First-principles data

CuAu2AgIn (P3m1)
functional: PET-OMat-S (machine-learned potential)
elastic constant C11: 107.2 GPa
elastic constant C12: 98.77 GPa
elastic constant C13: 64.37 GPa
elastic constant C33: 147.5 GPa
elastic constant C44: 17.22 GPa

NiAu2 (I4/mmm)
functional: PET-OMat-S (machine-learned potential)
formation energy: 0.0 eV/atom

Be4SO3 (P-43m)
functional: SevenNet-l3i5+D3(BJ) (machine-learned potential)
volume: 8 Å³/atom

Zr2MgIn (I4/mmm)
functional: DFT-r2SCAN
volume: 22 Å³/atom

Sc2SSe2 (Immm)
functional: DFT-r2SCAN
formation energy: -2.0 eV/atom

MgCd3S4 (P-43m), -2.4% biaxial strain in the (001) plane, other dimensions held
functional: MS2
theoretical smallest direct gap: 2.146 eV

ZrOsIrAl (F-43m)
functional: DFT-PBEsol
bulk modulus: 238 GPa

Zr4GeC2S (P-6m2)
functional: DFT-PBEsol
theoretical band gap: 0.0 eV

zinc germanium phosphide (ZnGeP2) (P-4m2), (001)-plane biaxial strain: +1%
functional: DFT-HSE06
theoretical band gap: 0.9 eV
experiment: unstrained ZnGeP2 (I-42d): band gap = 2.0 eV (single crystal, absorption edge and electroreflectance)

CdZnSe2 (P-4m2), -1% biaxial strain in the (001) plane
functional: DFT-PBEsol
volume: 25 Å³/atom

Zn2GeO4 (I-42m)
functional: MACE-MPA-0 (machine-learned potential)
formation energy: -1.7 eV/atom

PdAg2I6 (P-31m)
functional: DFT-PBEsol
bulk modulus: 46 GPa

HfNbC (Fmmm)
functional: DFT-PBEsol
lowest optical phonon at the zone centre (negative if imaginary): 117.2 cm⁻¹
electron-phonon coupling constant λ: 0.503
electrons' mean free path at 300 K: 6.150 nm

MgInAlO4 (R3m)
functional: DFT-HSE06
theoretical band gap: 4.3 eV

arsenic triselenide (As2Se3) (R-3m), (0001)-plane biaxial strain: +2.4%
functional: N12-SX
theoretical smallest direct gap: 0.747 eV
experiment: unstrained As2Se3 (phase not stated): smallest direct gap = 2.0 eV (single crystal, 300 K, optical absorption)

K3H2Br (P-3m1)
functional: DFT-r2SCAN
remark: doubtful
hole mass (harmonic mean over directions): 4.628 m_e

chromium diarsenide (CrAs2) (C2/m), +3% [001] uniaxial strain
functional: DFT-HSE06
density of states within about 0.2 eV of the Fermi level: 0.098 states/eV per atom
energy relative to the unstrained cell: 10.52 meV/atom
uniaxial stress, positive in tension: 7.767 GPa

SnGe5P6 (Cm), under 1.5 GPa pressure
functional: HSE06+D3(BJ)
volume: 21 Å³/atom

ZrTiTa4Mo6 (C2/m)
functional: r2SCAN+SOC
density of states within about 0.4 eV of the Fermi level: 1.007 states/eV per atom

TaRuAl (Imma)
functional: optPBE-vdW
density of states within about 0.2 eV of the Fermi level: 1.107 states/eV per atom

InB2P3 (P3m1)
functional: DFT-HSE06
remark: doubtful: the cell is unstable against strain in DFT
elastic constant C11: 223.3 GPa
elastic constant C12: 68.05 GPa
elastic constant C13: 2.56 GPa
elastic constant C33: 26.36 GPa
elastic constant C44: -14.39 GPa

niobium arsenide (NbAs) (R3m)
functional: DFT-PBEsol
resistivity times mean free path, ρλ (in the basal plane): 12.57 10⁻¹⁶ Ω m²
resistivity times mean free path, ρλ (along c): 40.16 10⁻¹⁶ Ω m²

orthorhombic lanthanum gallate
functional: DFT-r2SCAN
volume: 12 Å³/atom
experiment: volume = 11.78 Å³/atom (diffraction)

TiPt2In (Fm-3m)
functional: DFT-r2SCAN
volume: 17 Å³/atom

Zn2Ga2Sn (P-3m1), on the lattice of Au2Ga2Sn
functional: DFT-HSE06
density of states within about 0.2 eV of the Fermi level: 0.382 states/eV per atom

Al2HfO5 (Cmcm)
functional: DFT-PBEsol
formation energy: -3.3 eV/atom

ordered Ge0.2Si0.8C (I-4m2)
functional: PET-OMAD-S (machine-learned potential)
formation energy: -0.1 eV/atom

Ca2SnTe3 (Immm), +2% strain along [010], no Poisson relaxation
functional: DFT-r2SCAN
theoretical smallest direct gap: 1.454 eV

NdOs2Al2B (P4/mmm)
functional: PET-OMat-S (machine-learned potential)
shear modulus (Hill average): 97.25 GPa
Young's modulus (Hill average): 239.5 GPa
elastic constant C11: 371.9 GPa
elastic constant C12: 76.02 GPa
elastic constant C13: 53.46 GPa
elastic constant C33: 253.7 GPa

Ru2Ga2Ge (P-3m1)
functional: HISS
volume: 15 Å³/atom

Y5Pb2O12 (C2/m)
functional: MACE-MPA-0 (machine-learned potential)
lowest optical phonon at the zone centre (negative if imaginary): 61.34 cm⁻¹

HfZrTa2Si2 (I4mm)
functional: DFT-HSE06
volume: 18 Å³/atom